First-principles data

Q: What does r²SCAN+SOC give for ZnPd2Cu (Fm-3m, cubic) (+1.6% equibiaxial strain in (110), other strain components zero)?
A: The density of states within about 0.2 eV of the Fermi level is 0.170 states/eV per atom, the mean Fermi velocity is 9.837 10⁵ m/s, the energy relative to the unstrained cell is 7.897 meV/atom and the mean in-plane stress, positive in tension is 5.584 GPa.

Task: estimate the HISS result for Li6S2Se (I4/mmm, tetragonal).
Answer: theoretical smallest direct gap 4.741 eV

Q: What does DFT (PBEsol) give for LiLaTe2 (R-3m, rhombohedral)?
A: The theoretical smallest direct gap is 1.820 eV.

Q: What does r2SCAN meta-GGA give for wurtzite ZnS (P63mc, hexagonal) (+4.5% shear, axes [0001] and [11-20])?
A: The mean distance to the nearest neighbour is 2.328 Å, the shortest distance from Zn to its first shell of neighbours is 2.328 Å and the longest distance from Zn to its first shell of neighbours is 2.342 Å.

Task: estimate the r2SCAN meta-GGA result for Ag2CdGeSe4 (I-4, tetragonal).
Answer: density 5.617 g/cm³, mean distance to the nearest neighbour 2.485 Å, lattice constant a 6.061 Å, lattice constant c 11.53 Å and mean distance from the Se site to its 4 nearest neighbours 2.588 Å

Task: estimate the HSE06 hybrid DFT result for AgAuSn8 (C222, orthorhombic) (-2% (100) biaxial strain).
Answer: density of states within about 0.2 eV of the Fermi level 0.413 states/eV per atom and mean in-plane stress, positive in tension -1.942 GPa

Q: What does r2SCAN meta-GGA give for InGa2AlN2As2 (Pm) (at 4 GPa)?
A: The volume is 16.7 Å³/atom.

Task: estimate the r²SCAN+D3(BJ) result for NaAuBaTeSe (P2) (-2.4% uniaxial strain along [010]).
Answer: mean electronic relative permittivity 5.404 and long-wavelength refractive index (mean over directions) 2.325

Task: estimate the rigid-ion Morse (force field) result for Sc2Sn2O7 (C2/m).
Answer: volume 14.3 Å³/atom

Task: estimate the DFT (PBEsol) result for Cs2MgI4 (I4/mmm, tetragonal) (remark: without LO-TO splitting).
Answer: highest zone-center phonon 190 cm-1

Q: What does DFT (PBEsol) give for NaTaOCl4 (C2, monoclinic) (remark: doubtful: it includes the strain energy of another functional's geometry)?
A: The formation energy is -1.89 eV/atom.

Q: What does HSE06 hybrid DFT give for Ra2LaMoO6 (Fm-3m, cubic) (-0.5% (001) biaxial strain)?
A: The theoretical band gap is 0.00 eV.

Task: estimate the r2SCAN meta-GGA result for stannite Ag2ZnSiSe4 (remark: without LO-TO splitting).
Answer: highest zone-center phonon 410 cm-1

Task: estimate the DFT (PBEsol) result for ZrNiCu4 (F-43m, cubic).
Answer: density of states within about 0.2 eV of the Fermi level 0.428 states/eV per atom, shear modulus (Hill average) 67.46 GPa, Young's modulus (Hill average) 178.7 GPa, elastic constant C11 262.6 GPa, elastic constant C12 123.6 GPa and elastic constant C44 66.12 GPa

Q: What does DFT (PBEsol) give for ScTiCu4GeAl (P4/mmm, tetragonal)?
A: The bulk modulus is 133 GPa.

Task: estimate the PET-OMat-S (machine-learned potential) result for Ti2Ru3Ni (R-3m, rhombohedral).
Answer: lowest optical phonon at the zone centre (negative if imaginary) -76.76 cm⁻¹

Q: What does TM give for AuCu3Zn4 (P4/mmm)?
A: The theoretical band gap is 0.00 eV.

Q: What does DFT (PBEsol) give for Sr2Fe3O5 (Cmmm, orthorhombic) (at the lattice parameters of Sr2Cu3O5) (remark: without LO-TO splitting)?
A: The highest zone-center phonon is 536 cm-1.

Q: What does DFT (PBEsol) give for ordered K0.5Rb0.5HF2 (I422, tetragonal) (under an applied pressure of 8 GPa)?
A: The static dielectric constant is 4.8.

Task: estimate the MACE-MPA-0+D3(BJ) (machine-learned potential) result for YAlCl6 (C2, monoclinic) (remark: without LO-TO splitting).
Answer: highest zone-center phonon 350 cm-1

Task: estimate the WC result for ZrCuNi3Ga (R3m, rhombohedral) (remark: doubtful: it includes the strain energy of another functional's geometry).
Answer: energy of mixing from ZrNi4Ga and ZrCu4Ga in the F-43m structure -6.956 meV/atom

When unstrained Mg2Si (Fm-3m) is measured, the highest zone-centre phonon is 267 cm⁻¹ (at 300 K).
Q: What does DFT (PBEsol) give for beta-Mg2Si (-1% (111) biaxial strain) (remark: without LO-TO splitting)?
A: The highest zone-center phonon is 295 cm-1.

Task: estimate the rVV10 result for AsS2 (C2/m, monoclinic).
Answer: lowest optical phonon at the zone centre (negative if imaginary) -110.9 cm⁻¹

Task: estimate the DFT-LDA result for K2MnCl4Br2 (I4/mmm, tetragonal) (+2.4% (001) biaxial strain).
Answer: lowest optical phonon at the zone centre (negative if imaginary) -26.43 cm⁻¹

Q: What does PBEsol on HSE06 bands+SOC give for ordered Ga0.5Al0.5P (P3m1, trigonal)?
A: The hole mobility at 300 K (in the basal plane) is 194.7 cm²/(V s), the hole mobility at 300 K (along c) is 119.7 cm²/(V s), the hole mobility at 300 K (along the stress) is 194.7 cm²/(V s) and the hole mobility at 300 K (across the stress, on average) is 157.2 cm²/(V s).

Task: estimate the r2SCAN meta-GGA result for Ru2Ag (R32, rhombohedral).
Answer: density 11.77 g/cm³, mean distance to the nearest neighbour 2.712 Å, lattice constant a 4.776 Å, lattice constant c 13.29 Å and mean distance from the Ag site to its 12 nearest neighbours 2.749 Å

Q: What does r2SCAN meta-GGA give for ZrMoC2 (R3m, rhombohedral)?
A: The density of states within about 0.2 eV of the Fermi level is 0.061 states/eV per atom.

Q: What does DFT (PBEsol) give for BaRhAg2 (R3m, rhombohedral)?
A: The volume is 24.8 Å³/atom.

Task: estimate the PET-MAD-S 1.6 (machine-learned potential) result for Mg2ZnO3 (I4/mmm, tetragonal) (-1.2% [110] uniaxial strain).
Answer: volume 9.4 Å³/atom

Task: estimate the PET-OMAD-S (machine-learned potential) result for NaScSe2 (R-3m, rhombohedral).
Answer: mean lattice thermal conductivity at 300 K 4.017 W/(m K), lattice thermal conductivity across the c axis at 300 K 4.873 W/(m K), lattice thermal conductivity along the c axis at 300 K 2.306 W/(m K) and mean lattice thermal conductivity at 300 K with a single isotope of each element 4.091 W/(m K)

Q: What does r2SCAN meta-GGA give for Sc6YN7 (I4/mmm, tetragonal)?
A: The formation energy is -2.12 eV/atom.

Q: What does DFT (PBEsol) give for Ti2PdAu3 (P4mm, tetragonal) (remark: without LO-TO splitting)?
A: The highest zone-center phonon is 267 cm-1.